DFT results

At the GLLB-SC level, HfSnO4 (Cmmm) (applied [010]–[001] shear of +4.5%) shows a computed band gap Eg of 4.87 eV. According to GW (G₀W₀@PBE), In2AlN3 (Immm) has a computed band gap Eg of 1.67 eV. At the DFT (LDA) level, LaPrCF (R3m) shows a computed band gap Eg of 0.00 eV. According to rev-vdW-DF2, ordered MnPS1.5Se1.5 (R3) has a computed band gap Eg of 0.79 eV. At the DFT-HSE06 level, Ga2ScN3 (P3m1) (on the lattice of Ga2AlN3) shows a computed band gap Eg of 3.93 eV. According to DFT-PBEsol, ZrTiSi2 (Pmn21) (-2.4% biaxial strain in the (001) plane) has a computed band gap Eg of 0.00 eV. At the SCAN level, CsSnCl2Br (P4/mmm) (+2% equibiaxial strain in (001)) shows a computed band gap Eg of 0.99 eV. As measured, unstrained CsSnCl2Br (alloy, Pm-3m) has a band gap of 2.42 eV (diffuse reflectance). According to DFT-PBEsol, GdGa2AlO6 (R3) (uniaxial strain ∥ [0001]: +0.75%) has a computed band gap Eg of 3.22 eV. According to HSE06@PBE, ordered TlIn0.5Ga0.5Se2 (I-42m) (uniaxial strain ∥ [001]: +4.5%) has a computed band gap Eg of 1.33 eV. At the DFT-HSE06 level, ZrCrN2 (P-3m1) (remark: not the ground state) shows a computed band gap Eg of 0.00 eV. According to PW91, BiTaO4 (I41/a) has a computed band gap Eg of 3.39 eV. Experiment gives BiTaO4 (phase not stated) a band gap of 2.7 eV. According to optB88-vdW, ZrSn2S3Se3 (Cm) has a computed band gap Eg of 0.25 eV.